DFT (r2SCAN) predicts that HfMgN2 (space group I41/amd) has a formation energy of -1.70 eV per atom.
DFT (r2SCAN) gives Pd3Te4 (space group C2/m) a formation energy of -0.34 eV per atom.
DFT (r2SCAN) gives NbSe5 (space group Cmcm) a formation energy of -0.48 eV per atom.
r2SCANh predicts that AuSm3O6 (space group P-1) has a formation energy of -2.94 eV per atom.
DFT (PBEsol) predicts that Al3AgY2 (space group Cm) has a formation energy of -0.49 eV per atom.
DFT (r2SCAN) predicts that Al4Ir2Mn (space group R-3m) has a formation energy of -0.85 eV per atom.
DFT (r2SCAN) predicts that In2Ba6O (space group P21/c) has a formation energy of -0.91 eV per atom.
DFT (r2SCAN) gives ScNi2Al (space group Fm-3m) a formation energy of -0.62 eV per atom.
DFT (r2SCAN) predicts that GdVO4 (space group I41/amd) has a formation energy of -3.26 eV per atom.
DFT (LDA) predicts that RuY2Ge2 (space group C2/m) has a formation energy of -0.87 eV per atom.
r2SCAN+rVV10 gives Ca3As2P (space group P-62m) a formation energy of -1.29 eV per atom.
rev-vdW-DF2 predicts that Nb3Se2 (space group I4/mmm) has a formation energy of -0.62 eV per atom.
r2SCAN+rVV10 gives Sn3SrSe4 (space group R-3m) a formation energy of -0.89 eV per atom.
r2SCAN+U gives CrZnP2O7 (space group P-1) a formation energy of -2.31 eV per atom.
DFT (r2SCAN) predicts that Sn7Mn5 (space group I4mm) has a formation energy of 0.04 eV per atom.
DFT (r2SCAN) gives SnCa3Te4 (space group P4/mmm) a formation energy of -1.50 eV per atom.
DFT (r2SCAN) predicts that Ru4U3P4 (space group Immm) has a formation energy of -0.91 eV per atom.
In experiments on CdAg (Pm-3m), the formation enthalpy is -18 kJ/mol. DFT (r2SCAN) predicts that β′-CdAg has a formation energy of -0.07 eV per atom.
DFT (r2SCAN) gives Ta2LaO6 (space group C2/m) a formation energy of -3.24 eV per atom.
hybrid DFT (HSE06) gives Hg4Te3S (space group P-43m) a formation energy of -0.25 eV per atom.
DFT (r2SCAN) gives TiSr3O5 (space group I4/mcm) a formation energy of -3.20 eV per atom.
When Nb2C (phase not stated) is measured, the formation enthalpy is -0.67359 eV/atom (298 K). DFT (r2SCAN) predicts that β-diniobium carbide has a formation energy of -0.57 eV per atom.
DFT (r2SCAN) gives Sr6MgSnB6O18 (space group R-3) a formation energy of -2.92 eV per atom.
Measurements on Dy2Se3 (phase not stated) find a formation enthalpy of -964 kJ/mol, or -2 eV/atom (direct synthesis calorimetry). HSE06+D3 gives dysprosium(III) selenide (space group Pnma) a formation energy of -2.23 eV per atom.
hybrid DFT (HSE06) predicts that InAl2P3 (space group Cmc21) has a formation energy of -0.60 eV per atom.
hybrid DFT (HSE06) gives Sr6HfO8 (space group Fm-3m) a formation energy of -2.98 eV per atom.
r2SCANh predicts that YSbTe (space group Pnma) has a formation energy of -1.30 eV per atom.
hybrid DFT (HSE06) gives Sc5La3O12 (space group Ia-3d) a formation energy of -3.62 eV per atom.
rev-vdW-DF2 predicts that Bi2LuO4Cl (space group P4/mmm) has a formation energy of -2.16 eV per atom.
DFT (PBEsol) gives Al3AuY3 (space group C2/m) a formation energy of -0.59 eV per atom.
DFT (LDA) predicts that L21 InHfPd2 has a formation energy of -0.73 eV per atom.
DFT (r2SCAN) predicts that Ga2Mg3La (space group P6/mmm) has a formation energy of -0.29 eV per atom.